Calculated properties

GaAl2N3 (No. 156), uniaxial strain ∥ [0001]: +3% / LDA / conduction-band effective mass 0.24 m₀
ScAlN2 (No. 123), -2% (110) biaxial strain / PBE (remark: doubtful) / average high-frequency dielectric constant 9.277
ZrPdNi2Si4 (No. 6), +3% (001) biaxial strain / PBE / density of electronic states g(E) within roughly 0.4 eV on either side of the Fermi level 0.433 states/eV per atom
SbP4TaO10 (No. 7), -1.5% (010) biaxial strain / HSE06+D3(BJ) / calculated Eg 2.57 eV
MgO / r²SCAN+rVV10 / conduction-band effective mass 0.37 m₀
Ge2N2O (No. 36), -3.6% (100) biaxial strain / PBEsol / mh* (harmonic average over directions) 2.053 m₀ / E_strain 20.33 meV per atom / mean in-plane stress σ∥ (positive = tensile) -6.037 GPa
YGa5N6 (No. 8) / PBE / calculated Eg 1.63 eV
AgAlSSe (No. 160), -3% (0001) biaxial strain / PET-OMAD-S+D3(BJ) (machine-learned potential) (remark: without LO-TO splitting) / highest Γ-point phonon frequency 553 1/cm
GaSn11 (No. 8) / LDA / E_f 0.07 eV atom⁻¹
Ir2AgCuAl12 (P3m1) / r2SCAN / E_f -0.31 eV atom⁻¹
Na4Ni2O5 (Fddd) / PBE+U / E_f -1.36 eV atom⁻¹
α-quartz SiO2 (No. 154) / rigid-ion Morse (force field) / cell volume per atom 12.7 Å3/atom [experiment: volume = 13.03 Å³/atom (diffraction)]
BaCuRuAs2 (No. 119) / PBE / volumetric mass density 6.902 g cm⁻³ / average nearest-neighbor distance ⟨dNN⟩ 2.658 Å / a-axis lattice constant 4.140 Å / lattice parameter c 12.69 Å / average Ru-site bond length (4 nearest neighbors) 2.457 Å
ZnHgSSe (No. 160), +1% (0001) biaxial strain / PBEsol / strain along the (0001) plane normal -0.796 %
W3MoO12 (No. 99), -1% (001) biaxial strain / PBEsol / cell volume per atom 13.8 Å3/atom
Gd2CuO4 (No. 139), uniaxial strain ∥ [001]: -1.5% / PBE / cell volume per atom 12.9 Å3/atom [experiment: unstrained Gd2CuO4 (I4/mmm): volume = 12.75 Å³/atom (diffraction)]